Simulation summary

PET-OMAD-S (machine-learned potential) run on Ga6AsBi5 in R3, #146 finished: Voigt–Reuss–Hill shear modulus = 19.98 GPa, Young's modulus (Voigt–Reuss–Hill average) = 51.76 GPa, elastic constant C11 = 70.51 GPa, elastic constant C12 = 32.28 GPa, elastic constant C13 = 22.10 GPa, elastic constant C33 = 84.88 GPa
LDA run on V3Cr5 in P4/mmm, #123 finished: electronic DOS in a window of about ±0.2 eV centered on the Fermi energy = 0.613 states/eV per atom
BEEF-vdW run on CsNiRhCl6 in P-31m finished: net magnetization = 0.19 Bohr magnetons per atom
MACE-MPA-0 (machine-learned potential) run on Ti6NbAl5 in P2/m, #10 finished: lowest zone-center optical phonon frequency (negative if imaginary) = 112.5 1/cm
LDA run on Ge2H2Cl4 in P21/c finished: heat of formation = -0.81 eV atom⁻¹
r2SCAN-L run on W2B3 in Imm2, +0.5% biaxial strain in the (100) plane finished: electronic DOS in a window of about ±0.2 eV centered on the Fermi energy = 0.265 states/eV per atom
PBEsol run on BaPd3Ge in Imma, #74 finished: computed energy band gap = 0.00 eV
PBEsol run on Nb2Fe3Co in P63/mmc, #194, at 4 GPa finished: electronic DOS in a window of about ±0.4 eV centered on the Fermi energy = 1.291 states/eV per atom, DOS spin polarization near EF = 8.01 %, largest local magnetic moment (spin contribution) = 0.892 μ_B, spin-orbit-induced magnetic anisotropy energy (positive for an easy axis) = 0.015 meV atom⁻¹, uniaxial magnetocrystalline anisotropy constant Ku (positive for easy axis) = 0.199 MJ/m³, mL (most magnetic element) = 0.022 μ_B
MACE-MPA-0 (machine-learned potential) run on Ga2SiSe in Aem2 finished: shear sound speed (polycrystalline) = 2.178 km/s, θD from elastic constants = 253.2 K
G0W0+BSE run on pyrite-type GeN2 in Pa-3, -3% uniaxial strain along [111] finished: binding energy E_bind of the lowest momentum-direct exciton = 0.328 eV, optical reflectance for 589 nm light = 19.00 %, refractive index at a wavelength of 589 nm = 2.545
PBEsol run on Na2MnF6 in P-31m, #162 (remark: doubtful) finished: hole effective mass (harmonic mean over directions) = 6.623 m_0
r2SCAN run on In3AlN2As2 in Cm finished: average nearest-neighbor distance at the 2-coordinate Al site = 1.913 Å
PET-OMat-S (machine-learned potential) run on LaIrSi in P213, at 1 GPa finished: cell volume per atom = 22.0 A^3/atom; vs measured: LaIrSi (P213) at ambient pressure: volume = 21.47 Å³/atom (diffraction)
ωB97X run on CrAs2 in P-6m2 finished: cell volume per atom = 16.1 A^3/atom
r2SCAN run on AlVO3 in C2/m, #12, spins parallel finished: net magnetization = 0.40 Bohr magnetons per atom
HSE06 run on Zr4W in I4/m, #87, on the lattice of Ta4W finished: electronic DOS in a window of about ±0.2 eV centered on the Fermi energy = 0.831 states/eV per atom
PBEsol run on Ta2VW3 in P4/mmm finished: cell volume per atom = 15.8 A^3/atom
HSE06 run on Ca5PdAg4 in P4/mmm, #123, +1% uniaxial strain along [100] finished: computed energy band gap = 0.00 eV
TM run on MoSi2-type Cr2Al finished: cell volume per atom = 12.2 A^3/atom
PBEsol run on V6ReMn in Cmmm, #65 finished: electronic DOS in a window of about ±0.2 eV centered on the Fermi energy = 0.793 states/eV per atom
PET-OMat-S (machine-learned potential) run on Pd4Zn5 in I4/mmm, #139 finished: heat of formation = -0.40 eV atom⁻¹
MS2 run on MgGaB4 in Immm, #71 (remark: doubtful: it includes the strain energy of another functional's geometry) finished: heat of formation = 0.04 eV atom⁻¹
SevenNet-0 (machine-learned potential) run on IrRu7 in Fm-3m, #225 finished: longitudinal acoustic velocity (polycrystalline average) = 4.848 km/s, shear sound speed (polycrystalline) = 1.351 km/s, θD from elastic constants = 190.3 K
WC run on FePd3 in Pmmn, spins parallel finished: net magnetization = 1.05 Bohr magnetons per atom; vs measured: FePd3 (Pm-3m): saturation moment per atom = 1.09 μB (experimental moment per formula unit)